Mg2HfO4 (C2/m, monoclinic), (100) surface plane, 15.8 Å thick layer
functional: PBEsol
theoretical band gap: 3.9 eV

bcc V, (10-11) surface plane, 10.2 Å thick layer
functional: rev-vdW-DF2
theoretical band gap: 0.0 eV
experiment: bulk V (Im-3m): band gap 0 eV (a metal, no gap)

Co2Se3 (R-3c, rhombohedral), (0001) surface plane, 7.7 Å thick layer
functional: r2SCAN
theoretical band gap: 0.2 eV

Ga2Al3AsSb4 (Cm), (010) surface, 6.4 Å film
functional: sX-LDA
theoretical band gap: 0.5 eV

ordered RbBaAs0.5Sb0.5 (P4mm, tetragonal)
functional: HSE06
theoretical band gap: 1.3 eV

SrAgAl2Si (Imm2, orthorhombic), (100) surface plane, 6.3 Å thick layer
functional: v2-sregTM
theoretical band gap: 0.0 eV

DyPtSb (F-43m)
functional: HISS
theoretical band gap: 0.0 eV

Ti4AlSb, thin film exposing the (110) face, ~10 Å thick, indexed on the ordered crystal's axes, outermost Ti replaced by Ta
functional: HISS
theoretical band gap: 0.0 eV

WTi3Mo2C6 (C2/m, monoclinic), (100) surface plane, 13.7 Å thick layer
functional: optB88-vdW
theoretical band gap: 0.0 eV

InGa2As2Sb (Imm2), (100) surface, 8.4 Å film
functional: MS2
theoretical band gap: 1.0 eV

Pt5NiCu6 (Immm, orthorhombic)
functional: PBEsol
theoretical band gap: 0.0 eV

Mg2Sc2Pd (I4/mmm)
functional: PBEsol
theoretical band gap: 0.0 eV